Computed values

MgCuInSn (No. 156)
functional: HSE06
DOS within ~0.2 eV of EF: 0.220 states/eV per atom

SiC (No. 194)
functional: r2SCAN
average volume per atom: 8 Å3/atom
expt.: SiC (24-layer polytype, R3m): volume = 10.37 Å³/atom (diffraction)

MgTiNi4 (No. 216), cell parameters taken from MgHfNi4
functional: PBEsol
room-temperature resistivity: 39 μΩ·cm

LaYCuZn (No. 99), cell parameters taken from LaYAuZn
functional: N12
DOS within ~0.2 eV of EF: 1.018 states/eV per atom
mean magnitude of the group velocity on the Fermi surface: 2.798 10⁵ m/s

Ti2PdSi2 (No. 71)
functional: HSE06
Debye temperature from elastic constants: 539.6 K

PbCdSSe (No. 156)
functional: PBEsol
formation energy per atom: -0.5 eV per atom

Ti3TaGa2C2 (P3m1)
functional: PBEsol
formation energy per atom: -0.8 eV per atom

MgCdZnO3 (No. 44)
functional: PBEsol
remark: without LO-TO splitting
ω_max(Γ): 547 cm⁻¹

MgAl2GeN4 (I-42m)
functional: HSE06
remark: doubtful
conduction-band effective mass: 0.33 m₀

PbZn4S4Te (No. 160)
functional: HSE06
remark: doubtful
calculated minimum direct energy gap: 0.937 eV

CsTlO2 (No. 166)
functional: r2SCAN
formation energy per atom: -1.1 eV per atom

Th2N2Se (No. 164), ε_[1-100] = -1%, uniaxial
functional: PET-OMat-S (machine-learned potential)
ΔE vs. the undeformed cell: 0.864 meV/atom
stress along the uniaxial loading direction (positive for tension): -1.346 GPa

YGaSi2 (P4/mmm)
functional: MS-B86bl
formation energy per atom: -0.3 eV per atom

Na2Li2HfO4 (No. 12)
functional: LDA
conduction-band effective mass: 0.56 m₀

ordered LaIrGe0.5Si0.5 (No. 99)
functional: r2SCAN+SOC
formation energy per atom: -0.9 eV per atom

SrCa3S4 (P4/mmm)
functional: PBEsol
formation energy per atom: -2.2 eV per atom

Ca2MgVO4 (Cmmm)
functional: r2SCAN-L
remark: not the ground state; doubtful: it includes the strain energy of another functional's geometry
alloy formation enthalpy from the Cmmm parent compounds Mg3VO4 and Ca3VO4: 106.1 meV/atom

SrAl2Ga2S7 (No. 2)
functional: CAM-B3LYP
remark: doubtful: it includes the strain energy of another functional's geometry
alloy formation enthalpy from the C2/c parent compounds SrGa4S7 and SrAl4S7: 1.595 meV/atom

Hf2CoCuGe2 (No. 156)
functional: HSE06
formation energy per atom: -0.5 eV per atom

Ru2C (No. 58)
functional: HSE06
DOS within ~0.2 eV of EF: 0.563 states/eV per atom

KLaIn2Br6 (R3)
functional: PBEsol
formation energy per atom: -1.5 eV per atom

Sc3GaInN5 (Imm2)
functional: HSE06
calculated minimum direct energy gap: 2.244 eV

ordered ZnSn0.5Si0.5O3 (No. 146)
functional: evGW0@r2SCAN
calculated minimum direct energy gap: 5.086 eV

Si9C (R3m)
functional: SevenNet-l3i5 (machine-learned potential)
softest optical mode frequency at q = 0 (negative if unstable): 84.11 cm⁻¹

PbSi5C6 (Pmm2)
functional: r2SCAN+rVV10
hole conductivity effective mass (directional harmonic mean): 0.688 m₀

In2AlP2As (No. 119), ε_biax = -1.6% in the (001) plane
functional: PBEsol
remark: without LO-TO splitting
ω_max(Γ): 404 cm⁻¹

RbLaIn2Br6 (No. 146)
functional: AM05
calculated bandgap energy: 2.8 eV

double perovskite Sr2AlTaO6 (Fm-3m), +3% biaxial strain in the (110) plane
functional: r2SCAN
remark: without LO-TO splitting
ω_max(Γ): 823 cm⁻¹

BeZnTe2 (No. 115), ε_[001] = +1.5%, uniaxial
functional: r2SCAN
average volume per atom: 26 Å3/atom

In2Ge2O7 (No. 14)
functional: MACE-MPA-0+D3(BJ) (machine-learned potential)
average volume per atom: 13 Å3/atom
expt.: In2Ge2O7 (C2/m): volume = 12.54 Å³/atom (diffraction)

Ta8Co3Si (No. 89)
functional: HSE06
DOS within ~0.4 eV of EF: 0.643 states/eV per atom
G_VRH: 93.05 GPa
E_Hill: 246.9 GPa
ω_max(Γ) of the simulation cell: 408.0 cm⁻¹
alloy formation enthalpy from the I4/mcm parent compounds Ta2Si and Ta2Co: -2.645 meV/atom
isotropic Poisson ratio (VRH): 0.327

LaAu2Al (No. 166)
functional: AM05+SOC
DOS within ~0.2 eV of EF: 0.778 states/eV per atom